Simulation summary

At the HSE06 hybrid DFT level, monoclinic Cu2In2STeSe2 (space group C2) (remark: doubtful: it includes the strain energy of another functional's geometry) shows an energy of mixing ΔE_mix (reference states: Cu2In2SSe3 and Cu2In2STe3, both in space group C2) of 5.248 meV/atom. At the DFT (PBEsol) level, monoclinic Bi2Ge2O7 (space group C2/m) shows a formation energy of -1.52 eV per atom. At the r2SCAN meta-GGA level, Mn2STe (space group Pmn21) (at 1.5 GPa) (remark: without LO-TO splitting) shows an ω_max(Γ) of 294 cm-1. According to SevenNet-0 (machine-learned potential), hexagonal V4MgC2Sb (space group P-6m2) has a GH of 37.31 GPa, an isotropic Young's modulus in the Voigt–Reuss–Hill (VRH) scheme of 98.95 GPa, an elastic constant C11 of 179.9 GPa, an elastic constant C12 of 98.35 GPa, an elastic constant C13 of 48.36 GPa and an elastic constant C33 of 131.0 GPa. According to HSE06 hybrid DFT, SnHg2ZnTe4 (space group Pmm2) has a theoretical VBM–CBM gap of 0.39 eV. At the r2SCAN meta-GGA level, monoclinic Na4H2O2BrCl (space group Pm) (uniaxial [010] strain of -3%) shows an energy relative to the unstrained structure of 2.918 meV/atom and a σ_uniaxial (tensile > 0) of -1.987 GPa. At the r2SCAN meta-GGA level, tetragonal SrCoZn6 (space group P4/mmm) shows a net magnetization of 0.19 μB per atom. According to DD-PBE0, orthorhombic LuGaO3 (space group Imma) (fixed LuAlO3 cell) has a theoretical VBM–CBM gap of 6.65 eV. At the vdW-DF2 level, rhombohedral SnZnSe2 (space group R3m) shows an average electron effective mass of 0.23 m₀. According to HSE06 hybrid DFT, tetragonal NbMo3 (space group P4_2/mmc) has a theoretical VBM–CBM gap of 0.00 eV. According to HSE06 hybrid DFT, rhombohedral Cd4MgS4Se (space group R3m) has a formation energy of -0.93 eV per atom. According to HSE06 hybrid DFT, tetragonal Al4P3As (space group P-4m2) has a lowest zone-center optical phonon frequency (negative if imaginary) of 101.7 cm-1. At the DSH level, orthorhombic CsBrF2 (space group Pnnm) shows a theoretical VBM–CBM gap of 8.31 eV. At the r2SCAN+SOC level, trigonal Hf2ZrVN4 (space group P3m1) shows an atomic volume of 11.0 Å3/atom. At the rigid-ion Morse (force field) level, GeSiO4 (space group Cmmm) (+0.8% biaxial strain in the (010) plane) shows an energy relative to the unstrained structure of 2.420 meV/atom and an average in-plane stress (tensile positive) of 5.382 GPa. At the PET-OMAD-S (machine-learned potential) level, monoclinic GaAl3As2PSb (space group Pm) (+1% (001) biaxial strain) shows an energy relative to the unstrained structure of 2.002 meV/atom and an average in-plane stress (tensile positive) of 1.336 GPa. At the r2SCAN meta-GGA level, rhombohedral Sr3VPO8 (space group R3m) (P = 2.5 GPa) (remark: without LO-TO splitting) shows an ω_max(Γ) of 1041 cm-1. At the HSE06 hybrid DFT level, tetragonal Ti4CuHg3 (space group I4/mmm) shows a theoretical VBM–CBM gap of 0.00 eV. According to r2SCAN+rVV10, trigonal Zr3S4Te2 (space group P3m1) has a formation energy of -1.59 eV per atom. At the PET-MAD-S 1.6 (machine-learned potential) level, cubic RhAgCu4 (space group F-43m) shows a bulk elastic modulus of 148 GPa. At the r2SCAN+D3(BJ) level, monoclinic HfZrS3Te (space group Cm) (-0.75% (100) biaxial strain) shows a distance from sulfur to the furthest atom in its first coordination sphere of 2.574 Å and an εzz (z normal to the (100) plane) of 0.319 %. According to PBEsol+DMFT, monoclinic W2MoC3 (space group Cm) has a maximum dynamically screened moment of a d shell in the paramagnetic state of 0.000 μB, a largest instantaneous d-shell magnetic moment of 1.700 μB and a m*/m_band of 1.020. At the SevenNet-0 (machine-learned potential) level, monoclinic Ta2O5 (space group C2/m) (+1% (100) biaxial strain) (remark: doubtful: it relaxed to a cell whose proportions differ from the given one's by over 8%) shows an atomic volume of 19.1 Å3/atom. Experimentally, unstrained Ta2O5 (Pmmm) has a volume of 12.73 Å³/atom (diffraction). At the DFT-LDA level, tetragonal CdO (space group I4/m) (uniaxial [100] strain of +1.2%) shows a theoretical Eg (direct) of 0.185 eV. Measurements on unstrained CdO (rocksalt, Fm-3m) find a smallest direct gap of 2.3 eV (optical band gap). According to DFT (PBEsol), orthorhombic Ga3AlSb2As2 (space group Amm2) has a formation energy of -0.20 eV per atom. At the HSE06 hybrid DFT level, monoclinic Al2BNP2 (space group Cm) (remark: doubtful: it includes the strain energy of another functional's geometry) shows a formation energy of -0.65 eV per atom. According to HSE06+D3(BJ), Pt3S2Se4 (space group P-3m1) (remark: doubtful: it relaxed to a cell whose proportions differ from the given one's by over 8%) has a bulk elastic modulus of 70 GPa. At the HSEsol level, B2 NiAl (space group Pm-3m) shows a density of electronic states g(E) within roughly 0.2 eV on either side of the Fermi level of 0.295 states/eV per atom and an avg. Fermi velocity vF of 9.701 10⁵ m/s. According to r2SCAN meta-GGA, monoclinic MoNbAl6 (space group C2/m) has an atomic volume of 15.4 Å3/atom. At the MACE-MPA-0 (machine-learned potential) level, tetragonal Ir4GeSi (space group P4/mmm) shows an atomic volume of 15.6 Å3/atom. At the LDA+SOC level, tetragonal NiFeSe2 (space group P-4m2) (remark: not the ground state) shows a net magnetization of 0.36 μB per atom. According to DFT-LDA, SnHf2SiO8 (space group C2/m) has a theoretical VBM–CBM gap of 1.89 eV.